Computed values

formula & space group & system & method & result & experiment \\
\hline
Ag$_5$Al & P4/mmm & ε_[100] = +0.75%, uniaxial & PET-OMAD-S (machine-learned potential) & lowest zone-center optical phonon frequency (negative if imaginary) 56.10 cm^-1 & - \\
AlInGa2N2As2 & Pm & +3% biaxial strain in the (001) plane & PBEsol & lowest zone-center optical phonon frequency (negative if imaginary) 76.25 cm^-1 & - \\
TaNiGe & P63mc & - & r2SCAN & out-of-plane (c-axis) ρλ product 9.085 10⁻¹⁶ Ω m² & - \\
Mg$_3$GaO & Pm$\bar{3}$m & - & HISS & density of states within about 0.2 eV of the Fermi energy 0.230 states/eV per atom & - \\
TiTaCo$_2$Ge$_2$ & P4mm & - & r2SCAN & density of states within about 0.2 eV of the Fermi energy 0.500 states/eV per atom & - \\
TiO$_2$ & Fd$\bar{3}$m & - & PBEsol+U & V/N 24.5 Å3/atom & TiO2 (P42/mnm): volume = 10.40 Å³/atom (diffraction) \\
Be2Mg2Se3Te & R3m & -1% uniaxial strain along [1-100] & LDA & V/N 22.1 Å3/atom & - \\
Pb4CdSnTe6 & P-3m1 & - & HSE06 & formation energy per atom -0.42 eV per atom & - \\